First-principles data

HSE06 gives tetragonal CoNbTiSi2 (space group I-4m2) (P = 7.5 GPa) a cell volume per atom of 15 A^3/atom.
PET-OMat-S (machine-learned potential) predicts that alpha-cristobalite silica (space group P41212) ([001] axis strained uniaxially by +1%) has a cell volume per atom of 15 A^3/atom. As measured, unstrained SiO2 (P41212) has a volume of 14.36 Å³/atom (301 K, diffraction).
r2SCAN+SOC gives monoclinic ZnAuPd (space group Cm) (-2.25% (001) biaxial strain) a cell volume per atom of 15 A^3/atom.
SevenNet-0 (machine-learned potential) predicts that hexagonal SnMoScN (space group P-6m2) has a cell volume per atom of 15 A^3/atom.
PET-OMAD-S (machine-learned potential) predicts that trigonal Ga2Au2ScCa (space group P-3m1) (P = 8 GPa) has a cell volume per atom of 18 A^3/atom.
HSE06 gives MgHfAs2 (space group R-3m) a cell volume per atom of 21 A^3/atom.
TM predicts that cubic InIrHfMg (space group F-43m) has a cell volume per atom of 17 A^3/atom.
HSE06 predicts that rhombohedral CaBaSe2O6 (space group R-3) has a cell volume per atom of 17 A^3/atom.
r2SCAN gives HfZr2NbN4 (space group I4/mmm) a cell volume per atom of 12 A^3/atom.
HSE06 predicts that tetragonal Hg2CdMgSe4 (space group I-42m) ([100] axis strained uniaxially by +1.6%) has a cell volume per atom of 29 A^3/atom.
PET-MAD-S 1.6+D3(BJ) (machine-learned potential) predicts that YInO3 (space group Pnma) (at 4.5 GPa) has a cell volume per atom of 12 A^3/atom. When YInO3 (P63cm) at ambient pressure is measured, the volume is 13.86 Å³/atom (diffraction).
r2SCAN gives zincblende aluminum phosphide (space group F-43m) a cell volume per atom of 21 A^3/atom.
r2SCAN+D3(BJ) gives 1T-niobium ditelluride a cell volume per atom of 27 A^3/atom. In experiments on NbTe2 (C2/m), the volume is 26.20 Å³/atom (diffraction).
LDA gives tetragonal Ba4SSe3 (space group P4/mmm) a cell volume per atom of 33 A^3/atom.
r2SCAN+D3(BJ)+SOC gives orthorhombic ZnBaTe2O7 (space group Ama2) (-1% (001) biaxial strain) a cell volume per atom of 14 A^3/atom. Experiment gives unstrained ZnBaTe2O7 (Ama2) a volume of 14.12 Å³/atom (296 K, diffraction).
AM05 predicts that hexagonal LiRbSe (space group P-6m2) has a cell volume per atom of 28 A^3/atom.
PBEsol gives cubic InAg2Hf (space group F-43m) a cell volume per atom of 19 A^3/atom.
GAM predicts that BaMgPd2Zn2 (space group P-3m1) has a cell volume per atom of 23 A^3/atom.
rVV10 predicts that monoclinic zirconium triselenide (ZrSe3) (space group P21/m) (-3% (001) biaxial strain) has a cell volume per atom of 24 A^3/atom. Measurements on unstrained ZrSe3 (P21/m) find a volume of 23.89 Å³/atom (diffraction).
r2SCAN+rVV10 predicts that tetragonal MgAgCsTe2 (space group I-4m2) ([100] axis strained uniaxially by +3%) has a cell volume per atom of 34 A^3/atom.
PET-OMat-S (machine-learned potential) gives monoclinic Mn2Ca2Ge2C (space group C2/m) a cell volume per atom of 17 A^3/atom.
PBEsol gives tetragonal Zr2ScAg (space group P4mm) a cell volume per atom of 21 A^3/atom.
SOGGA gives tetragonal GaRh2Ti (space group P4/mmm) a cell volume per atom of 14 A^3/atom.
LDA gives hexagonal AuAgCs2Te2 (space group P-6m2) ([0001] axis strained uniaxially by -0.5%) a cell volume per atom of 34 A^3/atom.
TM predicts that tetragonal Al4Co6NbTa (space group I4/mmm) has a cell volume per atom of 12 A^3/atom.
LDA predicts that tetragonal PtTiSr (space group P4/nmm) has a cell volume per atom of 23 A^3/atom.
HSE06 gives tetragonal Ni2CaP2 (space group I4/mmm) a cell volume per atom of 14 A^3/atom.
r2SCAN predicts that orthorhombic AlZn2Cu (space group Pmmn) has a cell volume per atom of 14 A^3/atom.
r2SCAN gives trigonal CoBaAsO6 (space group P312) a cell volume per atom of 13 A^3/atom.
r2SCAN gives ZrRhBi (space group F-43m) a cell volume per atom of 22 A^3/atom.
PET-MAD-S 1.6 (machine-learned potential) predicts that monoclinic Zn3Mg3S2Te2Se2 (space group Cm) has a cell volume per atom of 25 A^3/atom.
rev-vdW-DF2 predicts that tetragonal TaTi5Sb2 (space group P-4m2) has a cell volume per atom of 18 A^3/atom.